First-principles data

crystal & symmetry & method & V/N [A^3/atom] & measured \\
\hline
KBa4P3 & I4/mcm & r2SCAN+rVV10 & 33.6 & - \\
LuSbO$_{3}$ & R$\bar{3}$, rhombohedral & r2SCAN+rVV10 & 17.2 & - \\
YSnBr & P4/nmm, tetragonal & r2SCAN & 26.6 & - \\
LuYO$_{2}$Te & P$\bar{3}$m1, trigonal & r2SCAN & 18.4 & - \\
La$_{4}$PtO$_{5}$ & P$\bar{3}$m1, trigonal & r2SCAN & 18.2 & - \\
Ca$_{2}$Pt$_{2}$Sb & C2/c, monoclinic & r2SCAN & 22.3 & - \\
L21 ScNi$_{2}$In & - & r2SCAN & 15.1 & - \\
CuScS$_{2}$ & P3m1, trigonal & r2SCAN+D4 & 17.9 & volume 18.40 Å³/atom (diffraction) \\
TeO$_{3}$ & R$\bar{3}$c, rhombohedral & HSE06 & 11.5 & volume 11.35 Å³/atom (diffraction) \\
Sc$_{2}$(SO$_{4}$)$_{3}$ & R$\bar{3}$c, rhombohedral & r2SCAN+rVV10 & 14.5 & volume 14.46 Å³/atom (diffraction) \\
Tc3SnAs6 & Cmce & r2SCAN+rVV10 & 17.1 & - \\
Pr2Ru3Rh3B4 & P6/mmm & r2SCAN+rVV10 & 13.4 & - \\
NaZnMoO$_{4}$(OH) & P2$_{1}$2$_{1}$2$_{1}$, orthorhombic & r2SCAN+rVV10 & 11.9 & NaZnMoO4(OH) (Pnma): volume 12.46 Å³/atom (diffraction) \\
La2AlCl & I41/amd & r2SCAN+rVV10 & 28.9 & - \\
PbGe$_{2}$O$_{5}$ & C2/c, monoclinic & r2SCAN & 12.3 & - \\
Nb3CAs & Cmcm & r2SCAN & 14.8 & - \\
LiIn$_{3}$Bi & R3m, rhombohedral & r2SCAN+rVV10 & 30.5 & - \\
Y4Nb3O12(AsO4) & P-4 & r2SCAN+rVV10 & 12.1 & - \\
Na$_{2}$Ti$_{5}$C$_{3}$O$_{4}$ & R$\bar{3}$m, rhombohedral & r2SCAN & 10.3 & - \\
SrGa$_{2}$I$_{4}$ & C2/m, monoclinic & r2SCAN+rVV10 & 37.8 & - \\
WOBr$_{2}$ & C2/m, monoclinic & optB86b-vdW & 21.6 & - \\
LiMgAl$_{2}$ & F$\bar{4}$3m, cubic & r2SCAN & 17.4 & - \\
LaCd$_{2}$SbO$_{6}$ & P$\bar{1}$, triclinic & r2SCAN & 13.4 & - \\
Sc$_{6}$WO$_{12}$ & R$\bar{3}$, rhombohedral & r2SCAN & 11.3 & volume 11.66 Å³/atom (diffraction) \\
BaRh & R$\bar{3}$m, rhombohedral & r2SCAN & 36.5 & - \\
double perovskite Cs2KBiF6 & - & HSE06 & 22.7 & volume 21.83 Å³/atom (diffraction) \\
LuNbFeRu & F-43m & r2SCAN & 16.4 & - \\
KY(TeO$_{3}$)$_{2}$ & P2$_{1}$/c, monoclinic & r2SCAN & 17.2 & KY(TeO3)2 (Pnma): volume 17.39 Å³/atom (298 K, diffraction) \\
Sn$_{3}$Se$_{2}$S & P2$_{1}$/m, monoclinic & vdW-DF-cx & 25.2 & - \\
AuBiSbAs$_{5}$P$_{8}$ & Pnma, orthorhombic & LDA & 23.1 & - \\
BaSi4 & I4/mmm & PBEsol & 20.9 & - \\
AgCdAl7 & P-3m1 & PBEsol & 16.8 & - \\